Simulation summary

| Compound | Symmetry | Case | Functional | Remark | Calculated smallest direct gap [eV] | lab value |
|---|---|---|---|---|---|---|
| orthorhombic lanthanum yttriate | Pnma | (100) facet, 9.1-Å-thick slab | HSE06 | - | 4.334 | - |
| strontium molybdate(VI) | Cmcm | (100) facet, 7.6-Å-thick slab | HSE12 | - | 6.381 | - |
| BiPSc2 | P63/mmc | (11-20) facet, 3.8-Å-thick slab | HSE06 | - | 1.412 | - |
| monoclinic zirconium oxide | - | (110) facet, 7.3-Å-thick slab | HSE06 | - | 5.420 | bulk ZrO2 (monoclinic, P21/c): smallest direct gap 5.3 eV (electron energy loss spectroscopy) |
| AsBi3Se3 | P21/m | (010) facet, 6.3-Å-thick slab | LDA | doubtful: the gap is so narrow that the bands may be crossed or inverted | 0.400 | - |
| KNaPdSe2 | Cmc21 | (110) facet, 10.7-Å-thick slab | HISS | - | 0.331 | - |
| HgS2Zn | R3m | - | HSE06 | - | 1.423 | - |
| diyttrium triselenide | C2/c | - | HSE06 | - | 2.248 | - |
| As2BaCaCd | Cmc21 | (110) facet, 8.6-Å-thick slab | HISS | - | 1.495 | - |
| Cl2FrK | R-3m | (11-20) facet, 9.3-Å-thick slab | HSE06 | - | 5.207 | - |
| HfSi2C3 | Imm2 | (100) surface, 6.4 Å film | HLE16 | - | 1.155 | - |
| Ag2GeS2Se | Cmc21 | (100) facet, 17.7-Å-thick slab | N12 | - | 0.978 | - |